Calculated properties

At the SevenNet-0 (machine-learned potential) level, InAl3AsSb3 (Cm) (+3% biaxial (001) strain at constant perpendicular cell length) shows a lowest optical phonon frequency at Γ (imaginary shown as negative) of 48.84 cm⁻¹.

At the DFT (r2SCAN) level, Zn2Y2Cu2As3P (Cm) (+1% biaxial strain parallel to (001)) shows a lattice parameter a of 15.21 angstrom, a cell parameter along the b axis of 4.102 angstrom, a lattice parameter c of 7.012 angstrom, a ρ_calc of 5.978 g/cm3, an average nearest-neighbour interatomic distance of 2.533 angstrom and a distance from yttrium to the closest atom in its first coordination shell of 2.843 angstrom.

According to GW (G₀W₀@HSE06), MgV2O6 (C2/m) (-3.6% uniaxial strain along [100], other dimensions held) (remark: doubtful: a label or description may not fit the structure that was computed) has a theoretical minimum direct band gap of 5.408 eV.

According to hybrid DFT (HSE06), hexagonal diamond elemental silicon (under uniaxial strain of -1% in the [0001] direction) has a theoretical minimum direct band gap of 1.617 eV. Experiment gives unstrained Si (Fd-3m) a smallest direct gap of 3.37 eV (0 K, at Gamma point).

At the DFT (r2SCAN) level, Au3InBi2 (I4/mmm) shows a volume per atom of 25 A^3/atom.

At the RPA@r2SCAN level, InS (indium(II) sulfide) (Fm-3m) shows a ΔE relative to R-3m of 149.3 meV/atom.

At the DFT (r2SCAN) level, InAlAsSb (Pmm2) shows a lattice parameter a of 4.305 angstrom, a cell parameter along the b axis of 4.352 angstrom, a lattice parameter c of 6.136 angstrom, a ρ_calc of 4.889 g/cm3, an average nearest-neighbour interatomic distance of 2.590 angstrom and a distance from arsenic to the closest atom in its first coordination shell of 2.519 angstrom.

At the PET-OMAD-S (machine-learned potential) level, MgNbSb (P4/nmm) (remark: doubtful: the cell is unstable against strain in DFT) shows a c44 of 33.95 GPa and an isotropic Poisson ratio (VRH) of 0.368.

According to HSE12s, ordered Sr0.75Ca0.25F2 (I4/mmm) has a lowest optical phonon frequency at Γ (imaginary shown as negative) of 120.5 cm⁻¹.

According to r2SCAN+rVV10, Ba2Ni2SnSbGe4 (Amm2) has a formation enthalpy of -0.5 eV per atom.

According to r2SCAN+D3(BJ), TiSeHI (R3m) (remark: without LO-TO splitting) has a highest Γ-point phonon frequency of 893 cm⁻¹.

At the DFT (r2SCAN) level, ordered Ta0.5Nb0.5Ni (P4/mmm) shows an electronic DOS in a window of about ±0.2 eV centered on the Fermi energy of 0.869 states/eV per atom, a polarization-averaged intraband plasma energy of 6.524 eV, a bare in-plane plasma frequency ωp,ab of 6.569 eV, a ħω_p,c of 6.431 eV, an orientationally averaged ρλ figure of merit of 6.115 10⁻¹⁶ Ω m² and an in-plane ρ0 × λ (⊥ c) of 6.032 10⁻¹⁶ Ω m².

At the rev-vdW-DF2 level, tungstenite (tungsten(IV) sulfide) (P6_3/mmc) (+0.75% biaxial strain parallel to (0001)) shows a strain energy of 1.559 meV/atom and an average in-plane normal stress (+ tensile, − compressive) of 2.132 GPa.

According to DFT (r2SCAN), LaAgSb2 (P4/nmm) (remark: without LO-TO splitting) has a highest Γ-point phonon frequency of 149 cm⁻¹. In the lab, LaAgSb2 (P4/nmm) shows a highest zone-centre phonon of 151 cm⁻¹ (single crystal, 295 K, Raman).

According to PET-OMat-S (machine-learned potential), Y3AsS2 (P-3m1) has a volume per atom of 22 A^3/atom.

According to GLLB-SC, CuAu-ordered copper aluminium disulphide (at 6 GPa) has a theoretical minimum direct band gap of 3.792 eV. As measured, CuAlS2 (chalcopyrite, I-42d) at ambient pressure has a band gap of 3.5 eV (298 K).

According to DFT-PBEsol, hcp Fe (P63/mmc) (+2.25% shear strain between [0001] and [1-100]) has an electronic DOS in a window of about ±0.2 eV centered on the Fermi energy of 1.185 states/eV per atom, a mean magnitude of the group velocity on the Fermi surface of 3.749 10⁵ m/s, a strain energy of 2.920 meV/atom and a shear component of the stress tensor of 4.232 GPa.

According to PET-OMat-S (machine-learned potential), CsBaBr3 (Pnma) has a formation enthalpy of -2.2 eV per atom.

According to DFT (r2SCAN), MgAgF4 (I4/mcm) has a volume per atom of 12 A^3/atom.

According to DFT (r2SCAN), Al2NP (Pmn2_1) (at 3 GPa) has a lattice parameter a of 3.396 angstrom, a cell parameter along the b axis of 6.141 angstrom, a lattice parameter c of 5.478 angstrom, a ρ_calc of 2.877 g/cm3, an average nearest-neighbour interatomic distance of 2.003 angstrom and a distance from aluminum to the closest atom in its first coordination shell of 1.900 angstrom.

At the DFT-PBEsol level, CoCu2 (P-3m1) shows a volume per atom of 11 A^3/atom.

According to HSE06+D3(BJ), NbSe2H (R3m) has a theoretical energy band gap of 1.7 eV.

At the MS-B86bl level, IrPtSn4 (P4/mmm) shows a volume per atom of 22 A^3/atom.

According to SevenNet-l3i5 (machine-learned potential), Ba2Mg3Ag (R-3m) has a volume per atom of 32 A^3/atom.